First-principles data

Zr5Ti9S28 (P2/m) by DFT-HSE06 => computed band gap 0.97 eV
GaNaCs$_2$P$_2$ (Ibam) by DFT-r2SCAN => static permittivity 11.1
Ba$_2$NF (R$\bar{3}$m) by DFT-r2SCAN => volume 23.0 Å³ per atom
RuMg$_2$Ge (P6$_3$/mmc) by DFT-r2SCAN => density 5.29 g/cm³, energy above competing phases 46 meV/atom, cohesive energy 3.66 eV/atom, states at Fermi level 0.53 per eV per atom
GaZn$_4$Ca$_5$ (P4/mmm) by DFT-r2SCAN => energy of formation -0.28 eV per atom
Si$_5$H$_4$ (Imm2) by DFT-HSE06 => computed least direct gap 2.61 eV
CdRh2O4 (Fd-3m) by an optimally tuned hybrid (PBE-based, with a spin-orbit correction) => computed excess of the least direct gap over the band gap, by the optimally tuned hybrid 0.00 eV
W$_2$HfB$_4$ (Immm) by DFT-PBEsol => net moment 0.00 μB per atom
FeWGe (F$\bar{4}$3m) by DFT-r2SCAN => density 11.88 g/cm³, cohesive energy 5.46 eV/atom
ditantalum pentoxide (C2/m) by DFT-r2SCAN => net moment 0.00 μB per atom
CaN8 (Im-3m) by DFT-r2SCAN => highest vibration at Γ, without the longitudinal shift 2230 cm⁻¹, lowest optical vibration 83 cm⁻¹, root-mean-square frequency of the vibrations 825 cm⁻¹
vanadium dioxide fluoride (Cc) by DFT-r2SCAN => volume 12.2 Å³ per atom
rock-salt cadmium(II) selenide by DFT-r2SCAN => density 6.92 g/cm³, energy above competing phases 104 meV/atom, cohesive energy 2.46 eV/atom [expt.: CdSe (P63mc): cohesive energy = 484 kJ/mol (heats of formation); CdSe (cadmoselite, P63mc): density = 5.6738 g/cm³ (X-ray density)]
Cs2AcIO6 (Fm-3m), temperature: 300 by PET-MAD, anharmonic (SCPH), on a structure that the potential relaxed and DFT didn't => lowest static frequency in the superlattice at 300 K by SCPH in a learned potential 48 cm⁻¹, static frequency of the softest mode that doubles the cell at 300 K by SCPH in a learned potential 70 cm⁻¹, anharmonicity σ at 300 K by SCPH in a learned potential 0.21, vibrational free energy at 300 K by SCPH in a learned potential 15.5 meV per atom, temperature from which it is stable by SCPH in a learned potential 0.0 K
cubic perovskite rubidium magnesium hydride by G0W0 with the Bethe-Salpeter equation (from r2SCAN) (remark: estimated for the indirect exciton, with the direct one at 6.30 eV) => computed optical gap by G0W0 and the Bethe-Salpeter equation 4.20 eV
InNiMg$_3$La (Cmcm) by DFT-r2SCAN => volume 22.6 Å³ per atom
PtBaGe$_2$ (Cmcm) by a learned potential, harmonic, on a structure that the potential relaxed and DFT didn't => lowest optical phonon at Γ (negative if imaginary) by a learned potential 77 cm⁻¹, highest phonon at Γ without the LO shift by a learned potential 215 cm⁻¹, lowest phonon among the waves that double the cell (negative if imaginary) by a learned potential 32 cm⁻¹, most imaginary phonon (negative, or 0 if there is none) by a learned potential 0 cm⁻¹, top of the phonon spectrum by a learned potential 215 cm⁻¹, mean phonon frequency by a learned potential 124 cm⁻¹
lead nickelate (R$\bar{3}$) by r2SCAN+U => volume 12.0 Å³ per atom
Pb$_4$CdCs$_2$ (Imm2) by r2SCAN+rVV10 (remark: without LO-TO splitting) => top optical phonon 145 cm⁻¹
PbIn (R$\bar{3}$m) by DFT-r2SCAN => density 9.19 g/cm³, cohesive energy 2.59 eV/atom, states at Fermi level 0.45 per eV per atom
Na$_2$AsS$_2$Cl (Pc) by rev-vdW-DF2 => net moment 0.00 μB per atom
BiIrTi (F$\bar{4}$3m) by r2SCAN+rVV10 => density 12.24 g/cm³, energy above competing phases 82 meV/atom, cohesive energy 5.57 eV/atom
BeB$_2$S$_4$ (Pna2$_1$) by DFT-r2SCAN => density 2.67 g/cm³, energy above competing phases 58 meV/atom, cohesive energy 4.64 eV/atom
TlMnAs (P4/nmm) by DFT-HSE06 => computed least direct gap 0.65 eV
TiP-type HfAs (P6$_3$/mmc) by r2SCAN, from the Fermi surface => mean plasma frequency 3.05 eV
magnesium dithiocyanate (C2/m) by DFT (LDA) => volume 15.2 Å³ per atom
V$_4$Tl$_{12}$As$_2$O$_{21}$ (P$\bar{3}$1m) by DFT-r2SCAN => net moment 0.00 μB per atom
β-GaSe (P63/mmc) by r2SCAN+rVV10 => volume 24.5 Å³ per atom [expt.: volume = 24.13 Å³/atom (diffraction)]
MgPbNa$_2$O$_4$ (P2/m) by DFT-r2SCAN => hole self-trapping energy 0.71 eV, depth of the self-trapped hole's level 1.84 eV
dilithium peroxide (P$\bar{6}$2m) by DFT-r2SCAN => computed band gap 2.61 eV [expt.: Li2O2 (P63/mmc): optical gap = 3.0 eV (powder, 295 K, UV/Vis diffuse reflectance)]
TcHfP (Pnma) by DFT-PBE => energy of formation -0.96 eV per atom
AlGa$_2$KF$_6$ (Fm$\bar{3}$m) by DFT-r2SCAN => volume 15.6 Å³ per atom